HISS+SOC gives Sn3Ge2Si7 in P3m1 (biaxially strained by -1% in the (11-20) plane) a calculated E_g (direct) of 0.876 eV.
As measured, C6H3I3 (P212121) at ambient pressure has a volume of 18.62 Å³/atom (161 K, diffraction). PET-MAD-S 1.6+D3(BJ) (machine-learned potential) predicts that C6H3I3 in P212121 (P = 1.5 GPa) has an average volume per atom of 16.5 A^3/atom.
PET-OMat-S (machine-learned potential) gives WMo2Ni2 in I4mm a single-crystal elastic constant C44 of 81.80 GPa, a VRH Poisson's ratio of 0.332, a longitudinal acoustic velocity (polycrystalline average) of 5.477 km/s, a polycrystalline transverse sound velocity of 2.746 km/s and an elastic Debye temperature θ_D of 381.9 K.
PET-OMat-S (machine-learned potential) predicts that Al2Nb4CN in P-31m (remark: without LO-TO splitting) has a maximum zone-center phonon frequency (no LO-TO splitting) of 628 cm⁻¹.